Simulation summary

compound & space group & system & observed & method & remark & result \\
\hline
GaAlMn$_2$Ge$_2$ & Imma & spins alternating (110) planes & - & r2SCAN meta-GGA & - & N(E) within ~0.4 eV of E$_F$ 0.461 states/eV per atom; largest local spin magnetic moment μ$_{spin}$ 2.885 Bohr magnetons \\
FeCaSrH$_6$ & F$\bar{4}$3m & - & - & MACE-MPA-0 (machine-learned potential) & - & volume per atom 10.5 A^3/atom \\
Ti2V2SiGe & I4mm & - & - & DFT (PBEsol) & - & volume per atom 14.4 A^3/atom \\
ordered AlP$_{0.5}$Sb$_{0.5}$ & P3m1 & on the lattice of Ga2PSb & - & HSE12s & - & theoretical minimum direct band gap 0.893 eV \\
InAl5SbAs5 & P3m1 & - & - & PBE0 & - & theoretical minimum direct band gap 1.897 eV; median energy of optical excitations 5.455 eV \\
Zn$_3$S$_2$Se & P6$_3$mc & at 6 GPa & - & r2SCAN meta-GGA & - & theoretical minimum direct band gap 2.543 eV \\
PtRu & P4/mmm & - & - & vdW-DF-C09 & without LO-TO splitting & highest optical phonon frequency at Γ 212 1/cm \\
Ir$_3$CeB & Pm$\bar{3}$m & -2.4% biaxial strain in the (001) plane & - & r2SCAN meta-GGA & - & theoretical band-gap energy 0.00 eV \\
NiCo$_2$Mo$_3$Si$_3$ & P3m1 & - & - & DFT-LDA & - & volume per atom 13.7 A^3/atom \\
Zr3CrAl2C2 & P3m1 & - & - & HSE06 hybrid DFT & - & N(E) within ~0.2 eV of E$_F$ 0.232 states/eV per atom; spin polarisation of the electronic states near the Fermi level -7.99 %; largest local spin magnetic moment μ$_{spin}$ 2.534 Bohr magnetons \\
AlIn$_3$N$_3$P & P3m1 & - & - & r2SCAN meta-GGA & - & N(E) within ~0.2 eV of E$_F$ 0.075 states/eV per atom \\
Ba$_2$NaO$_6$Br & Fm$\bar{3}$m & - & - & DFT (PBEsol) & - & volume per atom 13.5 A^3/atom \\
Ag$_2$SbAlSe$_4$ & Ama2 & - & - & HSE06 hybrid DFT & - & theoretical minimum direct band gap 0.823 eV \\
NiPt$_2$PdGe$_2$ & P3m1 & at 4.5 GPa & - & HSE06 hybrid DFT & - & N(E) within ~0.2 eV of E$_F$ 0.256 states/eV per atom \\
GaNi$_5$P & P4/mmm & -2% biaxial strain in the (100) plane & - & DFT-LDA & - & volume per atom 10.6 A^3/atom \\
TaYN$_2$O & P4mm & at 10 GPa & - & HSE06 hybrid DFT & - & CBM effective mass 0.23 m_e \\
ScSiO & R-3m & - & - & DFT (PBEsol) & - & extinction coefficient at 193 nm 2.150 \\
Hg2Zn3S5 & R3m & - & - & Stillinger-Weber (force field) & - & volume per atom 21.8 A^3/atom \\
FeCoZn & P3m1 & - & - & PET-OMat-S (machine-learned potential) & - & lowest zone-center optical phonon frequency (negative if imaginary) 111.2 1/cm \\
KTe & Pbam & - & KTe (P63/mmc): volume 42.70 Å³/atom (diffraction) & MS0 & - & volume per atom 36.9 A^3/atom \\
PbGeAs2O8 & C2/m & - & - & AM05 & doubtful & m$_h$* (harmonic average over directions) 1.855 m_e \\
Co$_4$V$_3$TiGe$_4$ & Pm & - & - & N12 & - & formation energy -0.59 eV atom⁻¹ \\
CoPt$_3$Ge$_4$ & Pm & - & - & r²SCAN+rVV10 & - & formation energy -0.40 eV atom⁻¹ \\
TiCdK$_2$O$_4$ & I$\bar{4}$ & - & - & mBEEF & - & CBM effective mass 0.73 m_e \\
CdCoF5 & Immm & spins alternating (110) planes & - & BLYP+SOC & - & net magnetic moment μ 0.00 μ_B/atom \\
Ta$_7$YO$_{19}$ & P$\bar{6}$c2 & +1.5% biaxial strain in the (0001) plane, other dimensions held & - & r2SCAN meta-GGA & - & static relative permittivity 47.9 \\
Al$_3$Ag$_2$Y$_2$ & C2/m & - & - & HSE06 hybrid DFT & - & volume per atom 20.7 A^3/atom \\
Na$_6$PO$_5$Br & F$\bar{4}$3m & - & - & DFT (PBEsol) & - & theoretical band-gap energy 2.45 eV \\
Al$_2$CuAg$_2$ & C2/m & - & - & DFT (PBEsol) & - & formation energy -0.09 eV atom⁻¹ \\
CdB$_2$GeO$_6$ & R$\bar{3}$ & - & - & DFT (PBEsol) & - & formation energy -2.02 eV atom⁻¹ \\
TiCdO$_3$ & Pnma & - & - & DFT (PBEsol) & - & median energy of optical excitations 4.688 eV \\
Ir5Cu2Ni & R-3m & - & - & DFT (PBEsol) & - & volume per atom 13.1 A^3/atom \\